Calculated properties

HSEsol predicts that TiVPd8 in #83 has a computed band gap of 0.00 eV.

PBEsol+D3(BJ) predicts that Ba2OTe in #129 has a computed band gap of 1.49 eV. When it is measured, the band gap is 2.93 eV (single crystal, optical absorption edge).

DD-RSH-CAM predicts that InGaS2Se in #8 ((001)-plane biaxial strain: +2.25%, cell clamped out of plane) has a computed band gap of 1.83 eV.

HISS gives CdHg3STe3 in #38 (-0.8% isotropic strain within the (001) plane) a computed band gap of 0.48 eV.

HSE predicts that Y3ScO in #221 has a computed band gap of 0.00 eV.

HSEsol gives LaPd2Al3 in P6/mmm a computed band gap of 0.00 eV. As measured, it has a band gap of 0 eV (a metal, no gap).

r²SCAN gives Mg4Zn2GeO8 in I4/mmm a computed band gap of 3.00 eV.

HSE gives MgRuO4 in Pnc2 (+0.8% biaxial strain in the (001) plane) (remark: doubtful: it relaxed to a cell whose proportions differ from the given one's by over 8%) a computed band gap of 0.88 eV.

B1WC gives In2SbGaAlAs5 in #8 (under uniaxial strain of +4.5% in the [001] direction, other dimensions fixed) a computed band gap of 0.75 eV.

HISS predicts that MgHg3ZnTe5 in #160 (+2.4% axial strain in the [11-20] direction) has a computed band gap of 0.77 eV.

PBEsol+DMFT predicts that VFeCoGa in #216 (-0.8% isotropic strain within the (001) plane) has a computed band gap of 0.00 eV.

HSE predicts that In3P2N in Imm2 has a computed band gap of 0.24 eV.

GGA-PBEsol predicts that Tl2MnSnS4 in I-42m has a computed band gap of 0.55 eV.

PBEsol0 predicts that rhombohedral Ba2BiTaO6 has a computed band gap of 4.27 eV. In the lab, Ba2BiTaO6 (R-3) shows a band gap of 3.2 eV (film, 40 nm, optical absorption).

WC gives MgCdCo2O4 in #160 (remark: not the ground state) a computed band gap of 0.00 eV.

PBE0 predicts that GaB2N2P in #119 has a computed band gap of 2.68 eV.

DD-RSH-CAM+SOC predicts that KTlCu4Nb2S8 in #6 (+2% isotropic strain within the (100) plane) has a computed band gap of 3.10 eV.

SCAN gives Ru2CoPtNi2Al6 in I4mm a computed band gap of 0.00 eV.

HSE gives Ti2PtPdGa2 in #187 (at 12 GPa) a computed band gap of 0.00 eV.

evGW0@r2SCAN predicts that Sn4GeS4Se6 in P3m1 has a computed band gap of 0.82 eV.

DD-RSH-CAM predicts that CdAl2SeTe3 in #1 (under uniaxial strain of +3% in the [010] direction, other dimensions fixed) has a computed band gap of 2.62 eV.

HSE predicts that AlB3N3Sb in #8 has a computed band gap of 0.00 eV.

PBEsol0 predicts that KBe4As3 in P4/mmm has a computed band gap of 1.67 eV.

PBEsol+DMFT predicts that CaRh2TlSi in #107 (at 5 GPa) has a computed band gap of 0.00 eV.